[hybrid DFT (HSE06)] Cu2GaAlTe4 (Fmm2): volume = 27.6 Å³/atom
[DFT-PBEsol] (0 1 0) Ga2Pd2Ba3 surface (Immm), film thickness 9.8 Å: density of states within about 0.2 eV of the Fermi level = 0.715 states/eV per atom
[PET-OMAD-S (machine-learned potential)] ZnLaSi (P-6m2): volume = 21.6 Å³/atom
[PET-OMAD-S (machine-learned potential)] (0 0 1) Zr2Hf surface (Cmcm), film thickness 7.6 Å: surface energy = 1.72 J/m2
[r²SCAN+D3(BJ)] In3Al2P4As (C2), (100) surface, 18.2 Å film: electron affinity = 3.93 eV
[PET-OMat-S (machine-learned potential)] RhNb4Ta3 (P4/mmm): bulk modulus = 186 GPa
[DFT (r2SCAN)] (0 1 0) HgCdBeTe3 surface (Cm), film thickness 10.9 Å: ionization potential = 5.36 eV
[DFT (r2SCAN)] Ni3PdN (Cm), neutral Ni vacancy (site 2 of 4), pure-element reservoirs, 30-atom supercell: formation energy = 1.39 eV
[DFT-PBEsol] Ir2SrSi2 (I4/mmm), neutral N interstitial, 25-atom simulation cell: density of states within about 0.4 eV of the Fermi level = 0.313 states/eV per atom
[MACE-MPA-0 (machine-learned potential)] Zn2Ba2Se3S (Pm): formation energy = -1.30 eV/atom
[DFT (r2SCAN)] ZrNiAl (P-62m): lattice constant a = 6.839 Å, lattice constant c = 3.517 Å [observed: a = 6.915 Å (X-ray diffraction)]
[DFT-PBEsol] (0 1 0) AuScY2 surface (Imm2), film thickness 7.6 Å: density of states within about 0.2 eV of the Fermi level = 1.713 states/eV per atom
[DFT-PBEsol] (11-20) CuPdBa2P2 surface (P-6m2), film thickness 6.2 Å: work function = 3.12 eV
[hybrid DFT (HSE06)] Pt5GaP (P4/mmm), neutral Ga-on-Pt antisite (11-fold site), 28-atom cell: density of states within about 0.4 eV of the Fermi level = 0.256 states/eV per atom
[hybrid DFT (HSE06)] TlSe-type GaInTe2, P-on-In substitution, 1 in every 8 substituted: net spin moment of the cell = 2 μB, largest spin moment on one atom = 0.723 μB
[DFT (LDA)] Pb2O3 (R-3), (11-20) surface, 11.5 Å film (remark: doubtful: it includes the strain energy of another functional's geometry): surface energy = 0.81 J/m2